Computed values

At the r2SCAN meta-GGA level, BaSrCaFeO6 (F-43m) shows a volume per atom of 13.5 Å^3/atom.

At the MEAM (force field) level, MnCo (Pmma, No. 51) shows a volume per atom of 11.4 Å^3/atom.

According to DFT-LDA, niobium(II) oxide (NbO) (Pm-3m, No. 221) (+1% biaxial strain in the (110) plane) has a volume per atom of 12.2 Å^3/atom. Experiment gives unstrained NbO (Pm-3m) a volume of 12.44 Å³/atom (diffraction).

According to BLYP, HfTiRh6 (P4/mmm, No. 123) has a volume per atom of 15.5 Å^3/atom.